DFT results

When epsilon-indium(III) sulfide is calculated with HSE06, the lattice constant a is 6.586 Å, the lattice parameter c is 17.66 Å, the ρ is 4.892 g/cm^3, the average nearest-neighbor distance is 2.559 Å, the minimum first-shell coordination distance d_min of S is 2.559 Å and the longest S bond length in the first coordination shell is 2.706 Å. In experiments on it, a = 6.561, c = 17.57 Å (diffraction). In experiments on In2S3 (β, I41/amd), the density is 4.613 g/cm³ (single crystal).